MgZr2Rh [P4mm] (at 1.5 GPa) was studied in DFT (PBEsol), where its mean atomic volume equals 18.9 Å3/atom.

Within optPBE-vdW, Zr2NbCo2 [Immm] is found to have a calculated band gap of 0.00 eV.

Within DFT (PBEsol), Al3P2As [Pmn21] (remark: doubtful) is found to have a mean high-frequency relative permittivity of 8.700, an average κ_L at 300 K of 33.81 W/(m·K), an average lattice thermal conductivity of the isotopically pure crystal at 300 K of 33.81 W/(m·K) and a long-wavelength refractive index n_∞ averaged over polarisation directions of 2.950.

SnSSe [I4_1md] (+1% uniaxial strain along [110]) was studied in PET-MAD-S 1.6 (machine-learned potential), where its mean atomic volume equals 25.3 Å3/atom.

Sn2PtSSe5 [P3m1] (at 6 GPa) was studied in r2SCAN+rVV10, where its unit-cell parameter a equals 3.712 angstrom, its c equals 16.00 angstrom, its ρ_calc equals 7.473 g cm⁻³, its mean NN distance equals 2.591 angstrom, its smallest first-neighbour distance of platinum equals 2.426 angstrom and its longest center-to-vertex distance in the Pt coordination polyhedron equals 2.484 angstrom.

ordered GaP0.8As0.2 [R3m] was studied in HISS, where its calculated band gap equals 2.26 eV. In experiments on GaP0.8As0.2 (alloy, F-43m), the band gap is 2.2 eV (300 K).

Sn3Ge4S3Se4 [R3m] was studied in DFT (PBEsol), where its unit-cell parameter a equals 3.962 angstrom, its c equals 69.48 angstrom, its ρ_calc equals 5.583 g cm⁻³ and its mean NN distance equals 2.741 angstrom.

SrNi2As2 [I4/mmm] was studied in SevenNet-0 (machine-learned potential), where its ΔH_f equals -0.68 eV/atom.

Within HISS, Ra2ZnTeO6 [Fm-3m] is found to have a m_e* of 0.26 m0.

Ca3S2Se [Immm] was studied in r2SCAN-L, where its mean atomic volume equals 23.7 Å3/atom.

ordered Sn0.5Ge1.5O3 [R3] (at 0.5 GPa) was studied in rVV10 (remark: without LO-TO splitting), where its highest optical phonon frequency at Γ equals 604 1/cm.

Mg3Zn4S5Se2 [R3m] was studied in mBJ, where its directionally averaged hole effective mass (harmonic mean) equals 0.899 m0.

Ta2Mo2S7Se [P3m1] was studied in rVV10, where its bulk modulus equals 50 GPa.

Within HSE03, FeCr2S4 [C2/m] (at 12 GPa) is found to have a mean atomic volume of 12.3 Å3/atom. Experimentally, FeCr2S4 (Fd-3m) at ambient pressure has a volume of 17.85 Å³/atom (diffraction).

MgCN2 [R-3m] was studied in HSE06 hybrid DFT, where its calculated minimum direct energy gap equals 5.902 eV.

Within PBEsol0, RbCrS2 [R3m] (-1% biaxial strain in the (10-10) plane) is found to have a mean atomic volume of 20.6 Å3/atom.

Within DFT (PBEsol), Sc2SiS [R-3m] is found to have a mean atomic volume of 18.3 Å3/atom.

Within r2SCAN meta-GGA, GaSb (remark: without LO-TO splitting) is found to have a highest optical phonon frequency at Γ of 223 1/cm. In the lab, GaSb (F-43m) shows a highest zone-centre phonon of 226 cm⁻¹ (by Raman scattering, on a bulk sample).

Within MACE-MPA-0 (machine-learned potential), Sc3Al3P2O6 [C2/m] is found to have a shear modulus (VRH average) of 34.48 GPa, a Hill Young's modulus E_H of 93.35 GPa, a frequency of the highest optical mode at Γ in the computed cell of 602.8 1/cm, an isotropic Poisson ratio (VRH) of 0.354, a longitudinal wave speed c_L in a polycrystal of 6.659 km/s and a transverse wave speed c_T in a polycrystalline solid of 3.168 km/s.

half-Heusler TiCoSb (-3% uniaxial strain along [110]) was studied in r2SCAN meta-GGA, where its ρ_calc equals 7.669 g cm⁻³, its mean NN distance equals 2.490 angstrom, its smallest first-neighbour distance of cobalt equals 2.480 angstrom, its longest center-to-vertex distance in the Co coordination polyhedron equals 2.569 angstrom and its average transverse strain equals 0.895 %.

AuInAg2 [P4/mmm] was studied in r2SCAN meta-GGA, where its average DOS within approximately ±0.2 eV of the Fermi level equals 0.258 states/eV per atom, its Drude ħω_p (rms average over x, y and z) equals 7.866 eV, its ab-plane unscreened plasma frequency equals 8.279 eV, its intraband plasma energy for polarisation parallel to the c axis equals 6.967 eV, its directionally averaged resistivity–mean free path product equals 10.54 10⁻¹⁶ Ω m² and its basal-plane ρλ equals 9.591 10⁻¹⁶ Ω m².

Ta3Li2 [I4/mmm] (on the lattice of Ta3Cu2) was studied in HISS, where its average DOS within approximately ±0.2 eV of the Fermi level equals 0.445 states/eV per atom.

Within OFR2, InP (+0.8% uniaxial strain along [110]) is found to have a mean atomic volume of 25.5 Å3/atom. In the lab, unstrained InP (F-43m) shows a volume of 25.27 Å³/atom (diffraction).

Within OFR2, TaZrCrRu [P4mm] is found to have a net spin moment of 0.16 μ_B/atom.

Within DFT (PBEsol), HfNi2Si2 [I4/mmm] (-1% uniaxial strain along [001]) is found to have a mean atomic volume of 13.2 Å3/atom.

Within DFT (PBEsol), Sr2As2O2Te3 [C2/m] is found to have a transverse wave speed c_T in a polycrystalline solid of 2.067 km/s and an elastic Debye temperature θ_D of 235.2 K.

Within HSE06 hybrid DFT, LaCdZnAl2 [I-4m2] is found to have a min. optical phonon freq. at Γ (imag. as negative) of 83.64 1/cm.

PdPtAgIn [I4/mmm] was studied in r2SCAN meta-GGA (remark: without LO-TO splitting), where its highest optical phonon frequency at Γ equals 192 1/cm.

Within r2SCAN meta-GGA, PtAu4 [I4/m] (-1.5% biaxial strain in the (100) plane) is found to have a mean atomic volume of 16.9 Å3/atom.

Within MACE-MPA-0 (machine-learned potential), Pb2Sn2SeTe3 [R3m] (-1% biaxial strain in the (0001) plane) (remark: without LO-TO splitting) is found to have a highest optical phonon frequency at Γ of 151 1/cm.

Within DFT (PBEsol), CsRb2BiF6 [R3] (+1% biaxial strain in the (0001) plane, other dimensions held) is found to have a static dielectric constant ε_0 of 7.2.

TaRuIrAl [Pmmm] was studied in PET-OMat-S (machine-learned potential), where its shear modulus (VRH average) equals 99.09 GPa, its Hill Young's modulus E_H equals 260.6 GPa, its isotropic Poisson ratio (VRH) equals 0.315, its longitudinal wave speed c_L in a polycrystal equals 5.155 km/s, its transverse wave speed c_T in a polycrystalline solid equals 2.681 km/s and its elastic Debye temperature θ_D equals 361.4 K.